{"compound": "orthorhombic In₂AgP", "space_group": "#63", "method": "PET-OMAD-S (machine-learned potential)", "remark": "doubtful: it relaxed to a cell whose proportions differ from the given one's by over 8%; without LO-TO splitting", "highest zone-center phonon frequency [cm⁻¹]": 289}
{"compound": "trigonal Co₃PtNi₂", "space_group": "#156", "method": "DFT-LDA", "formation energy [eV per atom]": 0.1}
{"compound": "monoclinic In₂GaSb₃", "space_group": "#12", "method": "PBEsol+D3(BJ)", "theoretical band gap [eV]": 0.0}
{"compound": "In5GaAlN7", "space_group": "R3m", "method": "r2SCAN meta-GGA", "mean electron effective mass [electron masses]": 0.13}
{"compound": "tetragonal Al₅N₃As₂", "space_group": "#139", "method": "DFT (PBEsol)", "theoretical band gap [eV]": 0.0}
{"compound": "trigonal molybdenum hexafluoride (MoF₆)", "space_group": "#162", "system": "2 GPa", "method": "r2SCAN+D3(BJ)", "theoretical smallest direct gap [eV]": 4.402}
{"compound": "BaV3O8", "space_group": "C2/m", "method": "MS0", "theoretical band gap [eV]": 0.4}
{"compound": "tetragonal NbCo₃Si₂", "space_group": "#123", "system": "using the NbCo₃Al₂ cell parameters", "method": "DFT (PBEsol)", "reflectance at 589 nm [%]": 53.93, "refractive index at 589 nm": 3.441, "extinction coefficient at 589 nm": 3.187, "refractive index at 193 nm": 2.348, "extinction coefficient at 193 nm": 2.581}
{"compound": "hexagonal ZnSnSSe", "space_group": "#186", "system": "(0001) plane strained biaxially by +1%, remaining dimensions unchanged", "method": "r2SCAN+rVV10", "hole mass (harmonic mean over directions) [m_e]": 0.607, "energy relative to the unstrained cell [meV/atom]": 1.552, "mean in-plane stress, positive in tension [GPa]": 1.032}
{"compound": "tetragonal Sr₂CuGaO₃S", "space_group": "#129", "system": "shear strain of +5.4% between the [001] and [110] directions", "method": "HSE06 hybrid DFT", "theoretical smallest direct gap [eV]": 2.022, "hole mass (harmonic mean over directions) [m_e]": 1.003, "energy relative to the unstrained cell [meV/atom]": 8.128, "shear stress [GPa]": 3.268, "experiment": "unstrained Sr2CuGaO3S (P4/nmm): band gap 2.43 eV (powder, diffuse reflectance)"}
{"compound": "tetragonal YScSn₆", "space_group": "#123", "method": "r2SCAN meta-GGA", "formation energy [eV per atom]": -0.3}
{"compound": "fluorite calcium fluoride", "system": "+3% (110) biaxial strain", "method": "SCAN+rVV10", "mean electron effective mass [electron masses]": 0.56}
{"compound": "Ni2CoIn2", "space_group": "P3m1", "method": "PET-OMat-S (machine-learned potential)", "bulk modulus [GPa]": 107}
{"compound": "tetragonal Zr₅Ni₂Pt", "space_group": "#115", "method": "DFT (PBEsol)", "volume [Å³ per atom]": 18}
{"compound": "monoclinic SnPt₂S₂Se₄", "space_group": "#8", "method": "r2SCAN+D3(BJ)", "theoretical band gap [eV]": 0.7}
{"compound": "Pb3ZnSe3Te", "space_group": "Pmm2", "method": "DFT (PBEsol)", "remark": "doubtful: the gap is so narrow that the bands may be inverted", "hole mass (harmonic mean over directions) [m_e]": 0.493}